DFT results

At the DFT-LDA level, WMnB8 (P2/m) shows a net magnetization of 0.1 μ_B/atom.

At the DFT (PBE) level, CaMnBi2 (P4/nmm) (+3% shear strain between [110] and [001]) (remark: not the ground state) shows a net magnetization of 0.9 μ_B/atom.

According to HSE03, FeOCl (P2/c) (-1.5% uniaxial strain along [100]) has a net magnetization of 0.0 μ_B/atom.

According to optB88-vdW, Fe6PdNi (P4/mmm) has a net magnetization of 2.1 μ_B/atom.

At the PW91 level, InCrCN (P4/mmm) shows a net magnetization of 0.6 μ_B/atom.

In the lab, Co2B (I4/mcm) shows a saturation moment per atom of 0.507 μB (Al2Cu type, bulk magnetic measurements). At the DFT (r2SCAN) level, Co2B (I4/mcm) shows a net magnetization of 0.9 μ_B/atom.

At the optB88-vdW level, FeNiB (Fmmm) (-3% biaxial strain in the (010) plane) shows a net magnetization of 0.5 μ_B/atom.

According to DFT (PBEsol), Co3Ag (P-6m2) (on the lattice of Co3Pd) has a net magnetization of 1.2 μ_B/atom.

According to DFT (PBEsol), PbFe2SnO6 (Fm-3m) has a net magnetization of 0.6 μ_B/atom.

At the PBE+U level, K4V2O5 (C2/c) shows a net magnetization of 0.0 μ_B/atom.

According to DFT (r2SCAN), LiCrOS (P3m1) (remark: not the ground state) has a net magnetization of 0.8 μ_B/atom.

Experiment gives unstrained FeNi (alloy, Fm-3m) a saturation moment per atom of 1.64 μB (magnetic induction). At the DFT (PBEsol) level, FeNi (Pm-3m) (on the lattice of FePd) shows a net magnetization of 1.9 μ_B/atom.